Formula, Space group, System, observed, Functional, Remark, Result
ordered Mg₀.₇₅Cd₀.₂₅F₂, "P2/m, monoclinic", -, -, hybrid DFT (HSE06), -, theoretical widest band gap in the vicinity of the Fermi level 7.062 eV; theoretical HOMO-LUMO gap 7.062 eV
fct PtFe, -, "(110) slab, 9.5 Å film", -, DFT-PBEsol, -, max. atomic spin moment ms 3.067 μ_B
ordered TiNCl₀.₅Br₀.₅, -, "neutral chlorine-on-bromine antisite defect in a sheet, 24-atom cell, from the pure elements", -, DFT-PBEsol, -, defect formation energy -0.40 eV
Ta₃HfSe₅O₃, "Pmm2, orthorhombic", -, -, DFT (LDA), doubtful: it includes the strain energy of another functional's geometry, ΔH_mix relative to HfTa₃O₈ (Pmmm) and HfTa₃Se₈ (Pmmm) 94.72 meV atom⁻¹
Cd₂MgSeTe₂, "P3m1, trigonal", "(112̄0) slab, 8.9 Å film", -, revTPSS, -, ionisation energy 5.59 eV
rock salt LaAs, "Fm3̄m, cubic", "neutral arsenic vacancy, 32-atom cell", -, DFT-PBE, -, average DOS within approximately ±0.4 eV of the Fermi level 0.298 states/eV per atom
TiNbO4, -, "(100) film, about 13 Å thick ({110} on the underlying tetragonal axes), with S for the outermost O", -, HSEsol, -, magnetization M 0.08 μ_B/atom
WSeTe, "P6₃mc, hexagonal", "nanosheet, 3 layers", -, DFT-PBE, -, theoretical band gap 0.28 eV
InGaScN3, P21, -, -, DFT (r2SCAN), doubtful: it includes the strain energy of another functional's geometry, formation energy per atom -0.83 eV per atom
FeCrBr₆, "R3, rhombohedral", "nanosheet, 2 layers", -, rev-vdW-DF2, not the ground state, magnetization M 1.00 μ_B/atom
bct Sn, I4/mmm, -, "a = 3.182, c = 5.831 Å (diffraction); Sn (β (white, body-centred tetragonal), I41/amd): density 7.29 g/cm³", DFT-PBE, -, a-axis length 3.548 Å; c-axis lattice parameter 4.405 Å; density 7.110 g/cc; average nearest-neighbor distance ⟨dNN⟩ 3.338 Å; closest atom–atom distance 3.338 Å
zinc-blende InAs, F-43m, -, bulk modulus 58 GPa (300 K), DFT-PBE, -, bulk modulus 48 GPa
BiTe, P-3m1, "neutral Bi vacancy (site 3 of 3), 36-atom cell", -, PBE+D3(BJ), -, average nearest-neighbor outward relaxation at the defect site -0.381 Å; maximum change in position of a host atom 0.393 Å
ordered W₀.₅Mo₀.₅N, "Imm2, orthorhombic", "(100) slab, 5.7 Å film", -, DFT (LDA), doubtful: it includes the strain energy of another functional's geometry, γ_surf 2.52 J/m^2
S, "P3₁21, trigonal", -, "S (rhombic α, Fddd): density 2.07 g/cm³ (293 K)", PBE+D3(BJ), -, c-axis lattice parameter 4.433 Å; density 2.282 g/cc; average nearest-neighbor distance ⟨dNN⟩ 2.087 Å; average distance from S to its 2 nearest neighbors 2.087 Å
orthorhombic WP, -, "(001) slab, 9.3 Å film", -, DFT (r2SCAN), -, average nearest-neighbor distance ⟨dNN⟩ 2.446 Å; slab thickness between the outermost nuclei 8.411 Å; closest atom–atom distance 2.413 Å